First-principles data

When Rb$_{2}$LiRhBr$_{6}$ (space group P$\bar{3}$m1) (+1% strain applied along the [11$\bar{2}$0] axis) is calculated with PBEsol, the V/N is 29.5 A^3/atom.

When ordered Ba$_{2}$Zn$_{0.5}$Cd$_{0.5}$ (space group Cmmm) is calculated with HSE06, the V/N is 46.6 A^3/atom.

When Sr$_{2}$SnO$_{4}$ (space group P2$_{1}$/m) is calculated with PBEsol, the V/N is 17.6 A^3/atom.

We ran r2SCAN on Bi$_{2}$Sb$_{4}$O$_{8}$S (space group P$\bar{1}$) and found that its V/N is 18.8 A^3/atom.

We ran r2SCAN on NaH (space group P6$_{3}$/mmc) and found that its V/N is 14.0 A^3/atom. When NaH (Fm-3m) is measured, the volume is 14.53 Å³/atom (diffraction).

We ran LDA on KGeH$_{3}$ (space group P2$_{1}$/m) and found that its V/N is 14.5 A^3/atom.

When CaO (space group P6$_{3}$/mmc) is calculated with r2SCAN, the V/N is 16.5 A^3/atom. When CaO (Fm-3m) is measured, the volume is 13.94 Å³/atom (298 K, diffraction).

We ran r2SCAN on Li$_{2}$Cd$_{2}$PBi (space group R3m) and found that its V/N is 22.7 A^3/atom.

When CaZnAsN (space group P4/nmm) is calculated with HSE06, the V/N is 17.4 A^3/atom.

We ran r2SCAN+D3(BJ) on In2Ga2STeSe2 (space group Pm) and found that its V/N is 28.0 A^3/atom.

When ZrAuGa$_{2}$ (space group P4/mmm) is calculated with PBEsol, the V/N is 17.1 A^3/atom.

We ran HSE06 on CaAg$_{5}$ (space group F$\bar{4}$3m) and found that its V/N is 20.6 A^3/atom.

When Y2GaSi2 (space group Immm) is calculated with r2SCAN, the V/N is 20.5 A^3/atom.

When In$_{2}$Te (space group R$\bar{3}$m) (at p = 8 GPa) is calculated with HISS+SOC, the V/N is 25.8 A^3/atom.

When ordered PdIn$_{0.5}$Al$_{0.5}$ (space group P6$_{3}$/mmc) is calculated with mBEEF, the V/N is 16.6 A^3/atom.

When CoAuBi$_{3}$ (space group P2$_{1}$/m) ((001) biaxial strain, ε = -1%) is calculated with PET-OMat-S (machine-learned potential), the V/N is 25.2 A^3/atom.

We ran PET-OMAD-S (machine-learned potential) on L12 TaRh$_{3}$ (space group Pm$\bar{3}$m) (-1.2% strain applied along the [001] axis) and found that its V/N is 14.1 A^3/atom. Experimentally, unstrained TaRh3 (Pm-3m) has a volume of 14.38 Å³/atom (diffraction).

We ran PET-MAD-S 1.6 (machine-learned potential) on ZnGa$_{2}$GeN$_{4}$ (space group Pm) and found that its V/N is 11.4 A^3/atom.

We ran MS-PBEl on MgHg3Te4 (space group I-42m) and found that its V/N is 35.1 A^3/atom.

When RbPbIrH6 (space group P3m1) is calculated with LDA, the V/N is 13.0 A^3/atom.

When Nb$_{3}$Mn (space group Cmmm) is calculated with AM05, the V/N is 15.9 A^3/atom.

When Ca$_{4}$TaNbN$_{6}$ (space group C2) is calculated with r2SCAN+rVV10, the V/N is 15.2 A^3/atom.

We ran PET-OMat-S+D3(BJ) (machine-learned potential) on Zn5S2Se2Te (space group R3m) and found that its V/N is 22.4 A^3/atom.

When ZrNbRu (space group I4mm) is calculated with PBEsol, the V/N is 17.3 A^3/atom.